Simulation summary

PtPdTi2 [C2/m] / r2SCAN meta-GGA / average DOS within approximately ±0.4 eV of the Fermi level: 0.973 states/eV per atom / TiPt–TiPd mixing energy (Pmma endmembers as reference): -12.70 meV/atom
Ru2RhCo5 [P3m1] / DFT-LDA (remark: doubtful) / average DOS within approximately ±0.4 eV of the Fermi level: 1.262 states/eV per atom / electron spin polarization in an energy window around E_F: -5.31 % / highest spin moment of any atom: 1.608 μB
Pd2Te2SeS [P21], (100) surface, 6.1 Å film / BEEF-vdW (remark: doubtful: it includes the strain energy of another functional's geometry) / surface energy γ: 0.22 J m⁻²
Ca6GeO8 [Fm-3m], neutral Ge-on-Ca antisite, 30-atom cell, from the pure elements / PET-OMat-S (machine-learned potential) / ΔE_f: 4.28 eV
Pd6AgBi [P4/mmm], neutral Ag interstitial, 32-atom cell / r2SCAN meta-GGA / average DOS within approximately ±0.4 eV of the Fermi level: 0.616 states/eV per atom
Zn4PtRhLa2 [Amm2], neutral Pt vacancy (V_Pt), 32 atoms/cell / r2SCAN+SOC / average DOS within approximately ±0.4 eV of the Fermi level: 0.456 states/eV per atom
Al5Ru [I4/mcm], neutral Al vacancy (V_Al) (2-fold site), 24 atoms/cell / r2SCAN meta-GGA / average DOS within approximately ±0.4 eV of the Fermi level: 0.451 states/eV per atom
InZn3Y4 [R-3m], substitutional Al on the In site (Al_In), on 1 of 4 sublattice sites / HSE06 hybrid DFT / energy of substitution: 0.23 eV
Au4Sc [C2/m] / DFT-LDA (remark: doubtful: the average over energy may be far from the value at the Fermi level itself, and can even change the other way) / average DOS within approximately ±0.4 eV of the Fermi level: 0.281 states/eV per atom
CuSbF6 [Fm-3m], P substituting for Sb, 1 in 4 / DFT (PBEsol) / average DOS within approximately ±0.4 eV of the Fermi level: 0.227 states/eV per atom / electron spin polarization in an energy window around E_F: -43.16 % / total spin moment per cell: 0.785 μB / highest spin moment of any atom: 0.233 μB
MgCdZn2Te4 [Pm], As substituting for Te (next to 1 Cd, 2 Mg and 1 Zn), 6.25% As / r2SCAN meta-GGA / calculated maximum gap around the Fermi energy: 1.525 eV / calculated occupied-unoccupied gap: 0.000 eV
Pd3Pt3GeSi2 [P3], neutral interstitial O atom (O_i), 27 atoms/cell / r2SCAN meta-GGA / maximum atomic displacement in the host lattice: 0.547 angstrom
Mg2BaO3 [Immm] / r2SCAN meta-GGA / E_form: -2.86 eV atom⁻¹
TaS2 [R-3m], substitutional F on the S site (F_S) (site 1 of 2), on 1 of 16 sublattice sites / HSE06+D3(BJ) / average DOS within approximately ±0.4 eV of the Fermi level: 0.341 states/eV per atom
GaPdRh [I4mm], substitutional Au on the Pd site (Au_Pd), on 1 of 9 sublattice sites / r2SCAN meta-GGA / average DOS within approximately ±0.4 eV of the Fermi level: 0.583 states/eV per atom
ScIn6AlN8 [C2/m], neutral N vacancy (site 3 of 4), 32-atom cell / r2SCAN meta-GGA / average outward displacement of the defect's nearest neighbors: 0.023 angstrom / maximum atomic displacement in the host lattice: 0.160 angstrom
AlCu2Pt4Ru [P4/mmm], neutral Cu vacancy (V_Cu) (next to 4 Al and 8 Pt), 32 atoms/cell / r2SCAN meta-GGA / average DOS within approximately ±0.4 eV of the Fermi level: 0.864 states/eV per atom
Si [P43212] / GFN1-xTB (tight binding) / volume: 20.2 Å³/atom [experimental value: Si (Fd-3m): volume = 20.02 Å³/atom (298 K, diffraction)]
Hf3Y3La [Amm2] / DFT (PBEsol) / average DOS within approximately ±0.4 eV of the Fermi level: 1.399 states/eV per atom / Y4Hf3–La4Hf3 mixing energy (I4/mmm endmembers as reference): 5.199 meV/atom
Al2AuAg [P-1] / r2SCAN meta-GGA / E_form: -0.21 eV atom⁻¹
Pt2HfSi2 [I4/mmm] / DFT (PBEsol) / average DOS within approximately ±0.4 eV of the Fermi level: 0.520 states/eV per atom
SnGe11 [C222], neutral Ge vacancy (site 5 of 5), 24-atom cell, Sn-rich / HSE06 hybrid DFT (remark: doubtful: it includes the strain energy of another functional's geometry) / ΔE_f: 2.90 eV
Mo2TiS6 [Cm], free-standing 2D crystal, 1L / r2SCAN+rVV10 / E_vac − E_CBM: 6.10 eV
fergusonite YNbO4 [C2/c], As substituting for Nb, 1 in 4 / MACE-MPA-0 (machine-learned potential) / energy of substitution: 4.57 eV